{"compound": "(110) ScAlN2 surface", "space_group": "P4/mmm", "system": "6.4 Å film", "method": "HSE06 hybrid DFT", "theoretical direct gap E_g,dir [eV]": 2.283}
{"compound": "r-BN", "space_group": "R3m", "system": "sheet, 1 layer", "experiment": "BN (hexagonal (layered), P63/mmc): smallest direct gap 6.42 eV (film, 300 K, photocurrent excitation spectroscopy)", "method": "DFT-LDA", "theoretical direct gap E_g,dir [eV]": 4.604}
{"compound": "CsKSnCl6", "space_group": "F-43m", "method": "HSE06@PBE", "theoretical direct gap E_g,dir [eV]": 3.836}
{"compound": "(010) Ga2AlNAs2 surface", "space_group": "Imm2", "system": "7.7 Å film", "method": "DFT (PBE)", "theoretical direct gap E_g,dir [eV]": 0.164}
{"compound": "TaNbAsP", "space_group": "Imm2", "system": "(010) surface, 3.4 Å film", "method": "DFT (PBEsol)", "remark": "doubtful: the gap is so narrow that the bands may be crossed or inverted", "theoretical direct gap E_g,dir [eV]": 0.105}
{"compound": "CsCl-type CsI", "space_group": "Pm-3m", "system": "(110) surface, 9.9 Å film", "experiment": "bulk CsI (CsCl type, Pm-3m): band gap 6.1 eV (mostly low-temperature values)", "method": "r2SCAN meta-GGA", "theoretical direct gap E_g,dir [eV]": 3.981}
{"compound": "SrCaPBr", "system": "(110) surface slab, about 9 Å thick (on the ordered crystal's own axes)", "method": "HSE06 hybrid DFT", "theoretical direct gap E_g,dir [eV]": 1.318}
{"compound": "GeC", "space_group": "P63/mmc", "system": "two-dimensional (2D) nanosheet, 3 layers", "method": "HSE06 hybrid DFT", "theoretical direct gap E_g,dir [eV]": 1.433}
{"compound": "MgCdZn2O4", "space_group": "Amm2", "method": "HSEsol", "theoretical direct gap E_g,dir [eV]": 2.135}
{"compound": "CuPt-ordered GaInAs2", "space_group": "R3m", "system": "(11-20) surface, 6.2 Å film", "experiment": "bulk Ga0.5In0.5As (alloy, F-43m): band gap 0.75 eV", "method": "r2SCAN meta-GGA", "theoretical direct gap E_g,dir [eV]": 0.941}
{"compound": "In2ClBr", "space_group": "Amm2", "system": "two-dimensional (2D) nanosheet, 1 layer", "method": "HSE06@PBE", "theoretical direct gap E_g,dir [eV]": 3.114}
{"compound": "Cd2ZnSTe2", "space_group": "P3m1", "system": "(11-20) surface, 4.3 Å film", "method": "DFT (PBE)", "theoretical direct gap E_g,dir [eV]": 2.306}
{"compound": "rock-salt ScN", "space_group": "Fm-3m", "system": "(001) surface, 9.0 Å film", "experiment": "bulk ScN (rock-salt, Fm-3m): smallest direct gap 2.1 eV", "method": "rev-vdW-DF2", "remark": "doubtful: the gap is so narrow that the bands may be crossed or inverted", "theoretical direct gap E_g,dir [eV]": 0.083}
{"compound": "(101) Bi2O2Se surface", "space_group": "I4/mmm", "system": "11.1 Å film", "method": "WC", "theoretical direct gap E_g,dir [eV]": 1.454}
{"compound": "InAl2PAs2", "space_group": "Cm", "system": "(010) surface, 8.1 Å film", "method": "HSE06@PBE", "theoretical direct gap E_g,dir [eV]": 2.185}
{"compound": "(100) In3PAsSb surface", "space_group": "Imm2", "system": "8.9 Å film", "method": "DFT (PBE)", "theoretical direct gap E_g,dir [eV]": 0.600}